First-principles data

Formula  Space group  System  experiment  Theory  E_form [eV/atom]
Y6CdTl5  No. 65  -  -  r²SCAN  -0.46
Sr2InTaO6  No. 14  -  -  r²SCAN  -2.98
MnCo7  No. 139  -  -  r²SCAN  -0.06
TmVO4  I41/amd  -  -  r²SCAN  -3.33
CdAs2  I4122  -  formation enthalpy -18 kJ/mol  r²SCAN+rVV10  -0.13
KSnO2  No. 14  -  -  r²SCAN+rVV10  -1.72
CaPd5Ge  No. 123  -  -  r²SCAN  -0.55
Ba3SrRe2O9  P-3m1  -  -  r²SCAN  -2.57
Ni2In-type dicobalt germanide  -  -  -  r²SCAN  0.07
La6WO12  No. 148  -  La6WO12 (phase not stated): formation enthalpy -6412 kJ/mol, or -3.4977 eV/atom  HSE06  -3.33
Sc3AlN2  P63/mmc  -  -  GGA-PBEsol  -1.52
Mn8Sn5  No. 62  -  -  r²SCAN  -0.06
Ag2HgSiSe4  No. 121  -  -  r²SCAN+rVV10  -0.29
Ti3O  No. 167  spin polarisation off  -  r²SCAN  -1.52
Lu6PtBi2  No. 189  -  -  r²SCAN  -0.76
ZrTe4  No. 11  -  -  optB86b-vdW  -0.56
CrPd4  I4/m  -  -  r²SCAN  -0.12
Nb2Cr2C3  No. 166  spin polarisation off  -  r²SCAN  -0.25
Pt8Au  Immm  -  -  r²SCAN+rVV10  0.03
Ta5S2  No. 139  -  -  rev-vdW-DF2  -0.55
pyrochlore Er2V2O7  -  -  -  r²SCAN  -3.29
SrPt2  No. 227  -  -  r²SCAN  -0.95
AgSbTe  No. 12  -  -  HSE06  -0.08
Cu2CdGeTeSe3  No. 8  -  -  B3LYP  -0.43
Ag2ZnGa  No. 225  -  -  r²SCAN  0.04
Ti4SiC2  Cmcm  -  -  r²SCAN  -0.88
DySnO3Cl  No. 12  -  -  r²SCAN+rVV10  -2.70
CrFe11Si4  No. 166  -  -  r²SCAN  -0.17
ScZrRu2  No. 225  -  -  r²SCAN  -0.72
Bi16Te3  R-3m  -  -  r²SCAN+rVV10  -0.07
Hf2TaInC2  No. 194  -  -  r²SCAN  -0.82
CrB-type HfAl  -  -  formation enthalpy -79.79 kJ/mol (direct synthesis calorimetry)  r²SCAN  -0.46